At the PBE level, a sheet of GaTe (on the lattice of GaSe) shows an E_vac − E_VBM of 4.54 eV.
According to r2SCAN, Ba₂YV₃O₈ (space group Cmmm, no. 65) has a magnetic moment per atom of 0.43 μB per atom.
According to PET-OMat-S (machine-learned potential), RuPd₂NiSi₂ (space group P3m1, no. 156) has a single-crystal elastic constant C11 of 210.9 GPa, a single-crystal elastic constant C12 of 282.9 GPa, a single-crystal elastic constant C13 of 125.8 GPa, a single-crystal elastic constant C33 of 104.4 GPa and a single-crystal elastic constant C44 of 28.54 GPa.
According to HSEsol, Ge₃Si₅ (space group Pm, no. 6) (-0.8% [100] uniaxial strain) has a calculated bandgap of 0.72 eV.
According to PBE+D3(BJ), Ag₂MnSiO₄ (space group P3̄m1, no. 164) (+3% equibiaxial strain in (0001)) has a cell length a of 2.845 Å, a cell length c of 15.28 Å, a density of 5.623 g/cm³, an avg. NN distance r_NN of 2.063 Å, a distance from silicon to the closest atom in its first coordination shell of 1.859 Å and a maximum first-shell bond length around silicon of 1.859 Å.
According to MACE-MPA-0 (machine-learned potential), Cd3SSeTe (space group Imm2) has an atomic volume of 30.8 Å3/atom.
At the WC level, a free-standing 2D crystal of CuBi₂S₄ (in the MnBi₂S₄ lattice) shows a work function φ of 5.75 eV.
According to r2SCAN+rVV10, NaMgAs (space group P4/nmm, no. 129) ((001) in-plane biaxial strain of -2.25%, no out-of-plane cell relaxation) has a ΔE vs. the undeformed cell of 5.104 meV atom⁻¹ and an avg. in-plane stress (+ = tension) of -2.140 GPa.
According to HSE03, GaInN2 (space group P3m1) has a calculated bandgap of 1.21 eV. In experiments on In0.5Ga0.5N (alloy, wurtzite, P63mc), the band gap is 1.75 eV (film, 295 K, optical absorption).
At the HSE06@PBE level, WSeTe (space group P-3m1) (+1% biaxial strain in the (0001) plane) shows a calculated bandgap of 1.04 eV.
At the r2SCAN level, MgZnO₂ (space group R3̄m, no. 166) (+2% [0001] uniaxial strain) shows an atomic volume of 9.6 Å3/atom.
According to PBEsol, Zr₂CN (space group P4/mmm, no. 123) (+1.5% [001] uniaxial strain) has a mean transverse strain ε_trans of -0.246 %.
According to GFN1-xTB (tight binding), BN (space group P-6m2) (+3% biaxial strain in the (0001) plane) has an atomic volume of 9.7 Å3/atom. Experiment gives unstrained BN (F-43m) a volume of 5.91 Å³/atom (diffraction).
At the r2SCAN+D3(BJ) level, Al₂PAs (space group R3m, no. 160) (-1.5% [11̄00] uniaxial strain) shows a ΔE vs. the undeformed cell of 1.950 meV atom⁻¹ and a uniaxial stress (tension positive) of -1.933 GPa.
According to GLLB-SC, SrAl₂TiO₆ (space group R32, no. 155) has a directional harmonic mean hole mass ⟨1/m_h*⟩⁻¹ of 1.638 m_e.
According to r2SCAN, a free-standing 2D crystal of plumbous oxide (PbO) (+1% uniaxial strain along the shortest lattice vector) has a lowest ω_opt(Γ) (< 0 if imaginary) of 30.97 cm-1.
According to LDA, In₄PAsSb₂ (space group I4̄, no. 82) (+1.5% equibiaxial strain in (001)) has an atomic volume of 30.0 Å3/atom.
According to MACE-MPA-0 (machine-learned potential), Hg3S2Se (space group P3m1) has a Voigt–Reuss–Hill shear modulus of 13.69 GPa, a VRH Young's modulus of 37.27 GPa, a single-crystal elastic constant C11 of 67.72 GPa, a single-crystal elastic constant C12 of 34.10 GPa, a single-crystal elastic constant C13 of 30.26 GPa and a single-crystal elastic constant C33 of 77.48 GPa.
At the PET-OMat-S (machine-learned potential) level, rocksalt lutetium monosulfide (-2% equibiaxial strain in (110)) shows an atomic volume of 19.0 Å3/atom. Experiment gives unstrained LuS (Fm-3m) a volume of 19.21 Å³/atom (diffraction).
According to PBEsol, Li₂MnF₄ (space group Cmmm, no. 65) has a maximum first-shell bond length around lithium of 1.932 Å.
At the SCAN level, TaReSe₄ (space group P3̄m1, no. 164) (at a pressure of 6 GPa) shows a density of states within about 0.4 eV of the Fermi energy of 0.679 states/eV per atom.
According to PET-OMat-S (machine-learned potential), TiWS₃Se (space group P3m1, no. 156) (remark: doubtful: it includes the strain energy of another functional's geometry) has an E_form of -0.89 eV per atom.
At the PBEsol level, SnSiO4 (space group P2) shows an atomic volume of 14.7 Å3/atom.
At the r2SCAN+D3(BJ) level, VCl2I2 (space group Cmmm) (on the lattice of TaCl2I2) shows an avg. NN distance r_NN of 2.428 Å and an average distance from the V site to its 2 nearest neighbors of 2.214 Å.
According to PBE, bismuth selenide chloride (BiSeCl) (space group Pnma, no. 62) has a static k value of 21.3.
At the HSE06@PBE level, K₄AgAuBi₂ (space group C2/m, no. 12) (+0.5% equibiaxial strain in (100)) shows a calculated min. direct gap of 1.640 eV.
At the PBEsol level, Y₂CdSe₄ (space group P3m1, no. 156) (at a pressure of 1.5 GPa) shows a cell length a of 4.603 Å, a cell length c of 12.02 Å, a density of 4.562 g/cm³ and an avg. NN distance r_NN of 2.612 Å.
According to r2SCAN, YScInN₃ (space group C2/m, no. 12) (shear strain of +1.5% between the [010] and [001] directions) has a calculated min. direct gap of 1.934 eV.
At the rVV10 level, SnZrS2Te2 (space group P-6m2) shows an atomic volume of 27.1 Å3/atom.
At the LDA level, spinel zinc gallium oxide (+2.4% [111] uniaxial strain) shows a ΔE vs. the undeformed cell of 5.261 meV atom⁻¹ and a uniaxial stress (tension positive) of 6.960 GPa.
At the HSEsol level, La₂Mn₂O₃Se₂ (space group I4/mmm, no. 139) (ferromagnetically ordered) shows a highest spin moment of any atom of 4.492 μB. Experimentally, La2Mn2O3Se2 (I4/mmm) has an ordered moment of 4.223 μB (for Mn, 12 K, time-of-flight neutron powder diffraction).
At the LDA level, Co₃Au₃Sn₂ (space group R3̄m, no. 166) (in the Co₃Cu₃Sn₂ lattice) shows a calculated bandgap of 0.00 eV.